Crystal; Space group; Case; Method; Remark; ΔHf [eV atom⁻¹]; measured
GaB₅Sb₃As₃; No. 8; -; r2SCAN+D3(BJ)-ATM; doubtful: it includes the strain energy of another functional's geometry; 0.2; -
CdZn₂S₂Se; No. 44; -; SevenNet-0 (machine-learned potential); -; -0.7; -
Zn₄S₃O; No. 156; -; DFT (PBEsol); -; -0.9; -
WMoSSe3; Pmn21; -; DFT (LDA); doubtful: it includes the strain energy of another functional's geometry; -0.8; -
Li₂MnTa₃O₈; No. 160; -; DFT (r2SCAN); doubtful: it includes the strain energy of another functional's geometry; -2.6; -
3R-molybdenum diselenide; -; two-dimensional structure, number of layers: 1; r2SCAN+rVV10; doubtful: it includes the strain energy of another functional's geometry; -0.7; -
vanadium aluminum carbide MAX phase; No. 194; -; DFT (PBEsol); -; -0.6; formation enthalpy = -188 kJ/mol, or -0.488 eV per atom (give or take 0.037, at 298 K, from a reaction's equilibrium temperature)
Ba₂Pb₂Zr₃NbO₁₂; No. 107; -; RPBE; doubtful: it includes the strain energy of another functional's geometry; -2.6; -
ThSc₃As₄; No. 221; -; DFT (r2SCAN); -; -1.5; -
Ta₄NbVN₆; No. 174; -; PET-OMAD-S (machine-learned potential); -; -1.3; -
Rb₂Cu₂Ti₂P₃N; No. 42; -; MACE-MPA-0 (machine-learned potential); -; -0.6; -
MoCo; No. 123; -; AM05; doubtful: it includes the strain energy of another functional's geometry; 0.0; -
CaPbS₂; No. 166; -; DFT (PBEsol); -; -1.4; -
CoNiTe4; P-3m1; -; DFT (LDA); doubtful: it includes the strain energy of another functional's geometry; -0.2; -
Ga₃P₃H₂; No. 160; -; r2SCAN+rVV10; doubtful: it includes the strain energy of another functional's geometry; -0.3; -
Hf₄PdCd; No. 12; -; DFT (r2SCAN); doubtful: it includes the strain energy of another functional's geometry; -0.3; -